Simulation summary

4H-silicon carbide (P63mc, no. 186), biaxial ε∥ = -0.75%, (0001) plane by GFN1-xTB (tight binding) → volume 11.2 Å³/atom; vs expt.: unstrained SiC (R3m): volume = 10.34 Å³/atom (diffraction)
Ni2InSb (Pmn21), -1.5% uniaxial strain along [010] by PET-OMAD-S (machine-learned potential) → volume 16.1 Å³/atom
ordered Zr0.25Ti0.75S2 (C222, no. 21), biaxial ε∥ = -1%, (001) plane by MACE-MPA-0 (machine-learned potential) → volume 20.9 Å³/atom
CaHCl (P63/mmc) by SCAN → volume 17.0 Å³/atom; vs expt.: CaHCl (P4/nmm): volume = 16.96 Å³/atom (diffraction)
FeCo4 (I4/mmm), -2% uniaxial strain along [100] by MACE-MPA-0 (machine-learned potential) → volume 11.1 Å³/atom
scheelite-type strontium tungstate, ε_[001] = +1.2%, uniaxial by PET-MAD-S 1.6 (machine-learned potential) → volume 14.7 Å³/atom
C54 TiSi2 (Fddd), +1% biaxial strain in the (001) plane by PBE → volume 14.4 Å³/atom; vs expt.: unstrained TiSi2 (Fddd): volume = 14.14 Å³/atom (diffraction)
ordered In0.5Al0.5N (P-6m2, no. 187) by PBE → volume 12.9 Å³/atom
Cr2SbTe (P-6m2, no. 187) by PBEsol → volume 19.9 Å³/atom
AuAlI4 (C2/m), at 3 GPa by PET-MAD-S 1.6+D3(BJ) (machine-learned potential) → volume 29.7 Å³/atom
ZrTa2TiSi4 (Pmm2), +1.5% uniaxial strain along [010] by MACE-MPA-0 (machine-learned potential) → volume 16.0 Å³/atom
HfV4C3 (P63/mmc, no. 194), ε_[0001] = -2%, uniaxial by PBEsol → volume 10.8 Å³/atom